Compound & Space group & Method & Computed VBM–CBM gap [eV] & experimental value \\
\hline
GaTa3BaN & Cmcm, no. 63 & DFT (r2SCAN) & 0.00 & - \\
GaLi3P2 & Cmce, no. 64 & DD-RSH-CAM with spin-orbit coupling & 2.19 & band gap 2.18 eV (powder, UV-Vis reflectance) \\
Ca3N2 & Pnma & DD-RSH-CAM & 2.42 & Ca3N2 (α, anti-bixbyite, Ia-3): band gap 1.55 eV \\
TcZn2O4 & C2221, no. 20 & hybrid DFT (HSE06) & 3.10 & - \\
troilite (FeS) & P-62c & hybrid DFT (HSE06) & 2.32 & band gap 0.04 eV (hexagonal troilite) \\
RuNaO3 & Pnma, no. 62 & hybrid DFT (HSE06) & 1.36 & - \\
CuPd2Ni3 & P4/mmm, no. 123 & DFT (r2SCAN) & 0.00 & - \\
Ga2ZnSiN4 & Pc, no. 7 & DFT (r2SCAN) & 2.96 & - \\
Cu2ZnO4 & Fd-3m & hybrid DFT (HSE06) & 1.61 & - \\
CsAuSn2 & Fd-3m & hybrid DFT (HSE06) & 0.00 & - \\
CuS2 & P-421m, no. 113 & hybrid DFT (HSE06) & 0.00 & CuS2 (Pa-3): band gap 0 eV (a metal, no gap) \\
LiCa6Ni3O12 & C2 & DFT (r2SCAN) & 0.88 & - \\
AlPO4 & P21, no. 4 & DFT (r2SCAN) & 6.29 & AlPO4 (phase not stated): optical gap 8.1 eV \\
ReCr3O8 & P-3m1, no. 164 & hybrid DFT (HSE06) & 0.74 & - \\
spinel Sc2ZnSe4 & - & G0W0 with spin-orbit coupling & 1.40 & band gap 1.35 eV (powder, diffuse reflectance) \\
LaHf3As4 & P-6m2 & r2SCAN+rVV10 & 0.00 & - \\